First-principles data

formula	symmetry	case	lab value	functional	remark	result
V2NbN3	P-6	biaxial ε∥ = +0.75%, (0001) plane	-	r2SCAN	doubtful: the average over energy may be far from the value at the Fermi level itself, and can even change the other way	density of electronic states g(E) within roughly 0.2 eV on either side of the Fermi level 0.260 states/eV per atom
NaNiSe2	C2/c	-	-	PBEsol	-	density of electronic states g(E) within roughly 0.2 eV on either side of the Fermi level 0.667 states/eV per atom
rock-salt vanadium nitride	Fm-3m	-	shear modulus = 142 GPa (NaCl type), Young's modulus = 357 GPa (NaCl type); VN (Fm-3m): C11 = 533 GPa (film, line-focus acoustic microscopy); VN (cubic, Fm-3m): C12 = 121 GPa (epitaxial single-crystal film on MgO(001), 1.2 um thick, SAW velocity directional variation)	PBEsol	-	density of electronic states g(E) within roughly 0.2 eV on either side of the Fermi level 0.797 states/eV per atom; average vF 4.510 10⁵ m/s; arithmetic mean of the Voigt and Reuss shear moduli 176.9 GPa; Hill-averaged Young's modulus 453.2 GPa; elastic modulus C11 694.7 GPa; elastic modulus C12 169.9 GPa
Ti2CS2	I4/mmm	-	-	PBE+D3(BJ)	doubtful	density of electronic states g(E) within roughly 0.2 eV on either side of the Fermi level 0.254 states/eV per atom